Simulation summary

According to MACE-MPA-0 (machine-learned potential), Ti6Fe5Al [#71] (under 4 GPa) has a mean atomic volume of 13.1 Å3/atom.
When unstrained C18H12F4 (P-1) is measured, the volume is 10.41 Å³/atom (183 K, diffraction). At the r2SCAN+D3(BJ) level, C18H12F4 [#2] (-1% uniaxial strain parallel to [010]) shows a mean atomic volume of 9.9 Å3/atom.